Calculated properties

In2AlAs3 (I-4m2), [110] axis strained uniaxially by -1% by HSE06@PBE -> calculated E_gap 0.9 eV
GaAl2NP2 (I-4m2) by DFT (r2SCAN) -> calculated E_gap 0.7 eV
omeiite (OsAs2) (Pnnm) by LAK -> calculated E_gap 1.0 eV; vs experiment: optical gap = 0.9 eV (at 300 K, by optical reflection, on a polycrystal)
Pb4MnS2Te3 (C2/m), +1% (001) biaxial strain by DFT (PBEsol) -> calculated E_gap 0.2 eV
CdF2, sheet by HSE06@PBE -> calculated E_gap 5.9 eV
Pt2GeSi (Pmn2_1), +1.5% (010) biaxial strain by AM05 -> calculated E_gap 0.0 eV
Heusler MnPd2Ge (Fm-3m), +1.5% (001) biaxial strain by WC -> calculated E_gap 0.0 eV
CdGeTi2O6 (R3) by r2SCANh -> calculated E_gap 2.3 eV
Zr2CN (C2/m), -2.4% [010] uniaxial strain, lateral dimensions fixed by DFT (LDA) -> calculated E_gap 0.0 eV
ZrTi2O6 (C2) by DFT (PBE) -> calculated E_gap 3.6 eV
MgSnN2 (P3m1), on the lattice of MgGeN2 by hybrid DFT (HSE06) -> calculated E_gap 1.4 eV; vs experiment: unstrained MgSnN2 (alloy, Fm-3m): band gap = 2.3 eV
wurtzite CdS (P6_3mc), +1.2% (11-20) biaxial strain by WC -> calculated E_gap 1.0 eV; vs experiment: unstrained CdS (P63mc): band gap = 2.4 eV (bulk)
KSrCO3F (P-6m2), -1% (0001) biaxial strain by DFT (PBEsol) -> calculated E_gap 4.4 eV; vs experiment: unstrained KSrCO3F (P-6m2): optical gap = 6.36 eV (single crystal, UV transmission cut-off wavelength)
MoAl12 (Im-3) by DFT (PBE) -> calculated E_gap 0.0 eV
Sn3Si5 (Amm2) by PBE0 -> calculated E_gap 1.1 eV
Au4NF (P-43m) by r2SCANh -> calculated E_gap 0.6 eV
MoTaS2Te2, sheet by PBEsol+SOC -> calculated E_gap 0.0 eV
Mo4S7Se (P3m1) by PBE+D3(BJ) -> calculated E_gap 0.6 eV
K2LiScCl6 (Fm-3m) by DFT (PBE) -> calculated E_gap 3.8 eV
HgZn3S4 (Pm), +3% biaxial strain in the (010) plane by HSE06@PBE -> calculated E_gap 1.8 eV
Ta2VC3 (I4/mmm), +1.5% biaxial strain in the (001) plane by DFT (r2SCAN) -> calculated E_gap 0.0 eV
Al2PAs (Pm), +1.6% [010] uniaxial strain, lateral dimensions fixed by HSE06@PBE -> calculated E_gap 2.0 eV
NiAs-type CoS (P6_3/mmc), lattice parameters set to CrS values by revTPSS -> calculated E_gap 0.0 eV
Ta4CrC5 (R-3m) by DFT (PBEsol) -> calculated E_gap 0.0 eV
BaSrTi2O6 (I4mm), -2.4% (001) biaxial strain by DFT (PBE) -> calculated E_gap 1.9 eV; vs experiment: Ba0.5Sr0.5TiO3 (alloy, Pm-3m): optical gap = 3.96 eV (film)
Ge2SSe, sheet, in-plane strain: -1%, biaxial by HSE06@PBE -> calculated E_gap 1.8 eV
Ga4Se3S (Cm) by r2SCAN+rVV10 -> calculated E_gap 1.5 eV
GeSiO4 (Fmmm), pressure: 16 GPa by DFT (LDA) -> calculated E_gap 4.6 eV
Ba4Y2ScSbSe10 (Cm) by hybrid DFT (HSE06) -> calculated E_gap 1.7 eV
CaNi2P2 (I4/mmm), [001] axis strained uniaxially by +1.2% by WC -> calculated E_gap 0.0 eV
InGaAl4N6 (P3m1), +0.8% biaxial strain in the (11-20) plane by HSE06@PBE -> calculated E_gap 2.5 eV
LaLuAl2O6 (Pmma), -3.6% (010) biaxial strain by DFT (PBE) -> calculated E_gap 3.9 eV